DFT results

formula	symmetry	case	theory	computed Eg [eV]	experiment
Zn3N2	R-3m, No. 166	ISPIN = 1	r2SCAN	0.06	Zn3N2 (Ia-3): optical gap 1.28 eV (film, optical transmission)